Calculated properties

According to HSE06, a Pb-for-Al substitution in rhombohedral AlN (aluminium nitride) (No. 160) (biaxial ε∥ = +2.25% on (111), doping level 1/16) has a computed widest DOS gap near the Fermi level EF of 2.497 eV, a computed occupied-unoccupied gap of 0.858 eV, a net magnetic moment of the simulation cell (spin only) of 0.981 μB and a largest atomic spin magnetic moment of 0.161 μB. In the lab, undoped AlN (wurtzite, P63mc) shows a band gap of 6.2 eV (300 K, direct). At the PBEsol0 level, a neutral Te vacancy defect (site 2 of 3) in rhombohedral Mg₇SeTe₆ (No. 166) (42-site supercell) (remark: doubtful) shows a computed widest DOS gap near the Fermi level EF of 1.014 eV. According to PBE, C substituting for P in a sheet of Ge2PBr (under +2% of biaxial strain in its plane, 1 in 8) has a computed widest DOS gap near the Fermi level EF of 0.695 eV and a computed occupied-unoccupied gap of 0.000 eV. At the HSE06+D3(BJ)-ATM level, a neutral N vacancy defect (next to 1 Al, 1 Ga and 2 Sc) in monoclinic ordered Sc₀.₂₅Ga₀.₂₅Al₀.₅N (No. 6) (+3% biaxial strain in the (010) plane ({11-20} of the parent hexagonal lattice), 32-atom supercell) shows a computed widest DOS gap near the Fermi level EF of 1.399 eV, a computed occupied-unoccupied gap of 1.091 eV, a net magnetic moment of the simulation cell (spin only) of 1 μB and a largest atomic spin magnetic moment of 0.081 μB. At the HSE06 level, P at a substitutional site (site 2 of 4) in elemental silicon clathrate VIII (4.35% P-doped) shows a computed widest DOS gap near the Fermi level EF of 1.692 eV and a computed occupied-unoccupied gap of 0.000 eV. Experiment gives undoped Si (diamond-type) a band gap of 1.1 eV (indirect). According to LDA, orthorhombic ordered Ge₀.₃₇₅Si₀.₆₂₅ (No. 25) has a computed widest DOS gap near the Fermi level EF of 0.364 eV and a computed occupied-unoccupied gap of 0.364 eV. According to PW91, trigonal indium aluminum gallium nitride (In₃Al₅GaN₉) (No. 157) (dopant pair: middle) has a computed widest DOS gap near the Fermi level EF of 0.581 eV and a computed occupied-unoccupied gap of 0.581 eV. According to LDA, a N-for-O substitution (site 8 of 10) in monoclinic ordered Ta₁.₅Nb₀.₅O₅ (No. 6) (5% N-doped) has a computed widest DOS gap near the Fermi level EF of 1.153 eV and a computed occupied-unoccupied gap of 0.661 eV. At the RPBE level, a neutral Cu interstitial in Ga5AlP6 (P1) (24-atom cell) shows a computed widest DOS gap near the Fermi level EF of 0.792 eV and a computed occupied-unoccupied gap of 0.000 eV. At the PBE level, a neutral S vacancy defect (next to 1 Cd and 3 Zn) in rhombohedral ordered Cd₀.₅Zn₀.₅S (No. 160) (28-site supercell) shows a computed widest DOS gap near the Fermi level EF of 1.763 eV and a computed occupied-unoccupied gap of 1.763 eV. According to HSEsol, a neutral C vacancy defect (site 3 of 5) in trigonal ordered Sn₀.₂Si₀.₈C (No. 156) (30-site supercell) (remark: doubtful: the moment doesn't fit the electron count, so bands are partly filled on this k-mesh) has a computed widest DOS gap near the Fermi level EF of 1.287 eV, a computed occupied-unoccupied gap of 0.000 eV, a net magnetic moment of the simulation cell (spin only) of 1.333 μB and a largest atomic spin magnetic moment of 0.147 μB. According to HSE03, neutral antisite Zn on the Sn sublattice in spinel dizinc stannate (28-site supercell) (remark: doubtful) has a computed widest DOS gap near the Fermi level EF of 1.495 eV, a net magnetic moment of the simulation cell (spin only) of 2 μB and a largest atomic spin magnetic moment of 0.320 μB. At the HSE06@PBE level, neutral antisite Si on the Ge sublattice (site 4 of 5) in monoclinic ordered Si₀.₅Ge₂.₅N₄ (No. 6) (28-site supercell) shows a computed widest DOS gap near the Fermi level EF of 4.098 eV and a computed occupied-unoccupied gap of 4.098 eV. According to r2SCANh, an Y-for-Zr substitution (8-fold site) in tetragonal Zr₃GeO₈ (No. 121) (substituted fraction x = 1/6) has a computed widest DOS gap near the Fermi level EF of 5.258 eV and a computed occupied-unoccupied gap of 0.000 eV. At the LDA level, hexagonal CaHgOS (No. 186) (with +1.6% equibiaxial strain parallel to (0001) in the ordered crystal's frame) shows a computed widest DOS gap near the Fermi level EF of 0.731 eV and a computed occupied-unoccupied gap of 0.731 eV. According to PBEsol, a Ta-for-Ti substitution (site 1 of 2) in trigonal TiSi₂C₃ (No. 156) (substituted fraction x = 1/8) has a computed widest DOS gap near the Fermi level EF of 1.039 eV and a computed occupied-unoccupied gap of 0.000 eV. According to HSE06, a Pb-for-In substitution (site 2 of 2) in rhombohedral ordered In₀.₄Ga₀.₂Al₀.₄N (No. 160) (substituted fraction x = 1/6) (remark: doubtful: the moment doesn't fit the electron count, so bands are partly filled on this k-mesh) has a computed widest DOS gap near the Fermi level EF of 0.686 eV, a computed occupied-unoccupied gap of 0.000 eV, a net magnetic moment of the simulation cell (spin only) of 0.778 μB and a largest atomic spin magnetic moment of 0.224 μB. At the PW91 level, monoclinic SnSi₂Ge₃ (No. 8) shows a computed widest DOS gap near the Fermi level EF of 0.236 eV and a computed occupied-unoccupied gap of 0.236 eV. At the PBEsol level, Zn2SSe (P3m1) shows a computed widest DOS gap near the Fermi level EF of 1.381 eV and a computed occupied-unoccupied gap of 1.381 eV. At the PBE level, monoclinic ordered YTa₀.₅Nb₀.₅O₄ (No. 3) shows a computed widest DOS gap near the Fermi level EF of 3.614 eV and a computed occupied-unoccupied gap of 3.614 eV. According to HSE03, trigonal ordered WS₀.₅Se₁.₅ (No. 156) has a computed widest DOS gap near the Fermi level EF of 1.181 eV and a computed occupied-unoccupied gap of 1.181 eV. According to PBEsol, monoclinic scandium gallium nitride (Sc₅GaN₆) (No. 12) has a computed widest DOS gap near the Fermi level EF of 0.255 eV and a computed occupied-unoccupied gap of 0.255 eV. According to HSE06@PBE, hexagonal CsMgCl₃ (cesium magnesium trichloride) (No. 194) has a computed widest DOS gap near the Fermi level EF of 6.701 eV and a computed occupied-unoccupied gap of 6.701 eV. Experimentally, it has a band gap of 8.5 eV. At the PBE level, a 2D sheet of WSSe shows a computed widest DOS gap near the Fermi level EF of 1.825 eV and a computed occupied-unoccupied gap of 1.825 eV. At the r2SCAN0 level, monoclinic Ga₃As₂Sb (No. 8) shows a computed widest DOS gap near the Fermi level EF of 2.025 eV and a computed occupied-unoccupied gap of 2.025 eV. According to HSE06, 2H-tungsten(IV) selenide (biaxially strained by +4.5% in the (0001) plane) has a computed widest DOS gap near the Fermi level EF of 1.037 eV and a computed occupied-unoccupied gap of 1.037 eV. In experiments on unstrained WSe2 (2H, P63/mmc), the band gap is 1.2 eV. According to PBE+D3(BJ), a neutral N vacancy defect in hexagonal gallium(III) nitride (36-site supercell) has a computed widest DOS gap near the Fermi level EF of 2.238 eV and a computed occupied-unoccupied gap of 0.000 eV. In experiments on undoped GaN (P63mc), the band gap is 3.42 eV (direct). According to HSE06, trigonal ordered Mg₀.₅Zn₀.₅Te (No. 156) has a computed widest DOS gap near the Fermi level EF of 2.339 eV and a computed occupied-unoccupied gap of 2.339 eV. At the r2SCAN level, a neutral interstitial F atom in orthorhombic HInO₂ (No. 31) (32-site supercell) shows a computed widest DOS gap near the Fermi level EF of 1.669 eV and a computed occupied-unoccupied gap of 0.825 eV. Measurements on HInO2 (Pmn21) find an optical gap of 3.7 eV (at an unstated temperature, by diffuse reflectance, on a powder). According to HSEsol, a neutral N vacancy (site 1 of 2) in β-Si3N4 (P63/m) (28-atom cell) has a computed widest DOS gap near the Fermi level EF of 3.103 eV, a computed occupied-unoccupied gap of 0.000 eV, a net magnetic moment of the simulation cell (spin only) of 1 μB and a largest atomic spin magnetic moment of 0.108 μB. Experiment gives undoped Si3N4 (amorphous) a band gap of 5.0 eV (approximate value). According to mBJ, a neutral Mg vacancy defect (site 1 of 2) in tetragonal ordered MgSn₀.₅Si₀.₅N₂ (No. 82) (32-site supercell) (remark: doubtful) has a computed widest DOS gap near the Fermi level EF of 1.532 eV. At the PBE+D3 level, a neutral N vacancy defect (site 3 of 4) in monoclinic ordered Ga₀.₇₅Al₀.₂₅N (No. 6) (32-site supercell) (remark: doubtful: the moment doesn't fit the electron count, so bands are partly filled on this k-mesh) shows a computed widest DOS gap near the Fermi level EF of 2.098 eV and a computed occupied-unoccupied gap of 0.000 eV. As measured, Ga0.75Al0.25N (alloy) has an optical gap of 4.2 eV (film, nanostructure, 10 K, approximate absorption edge, waveguide layer in GaN quantum dot heterostructure, photoluminescence excitation).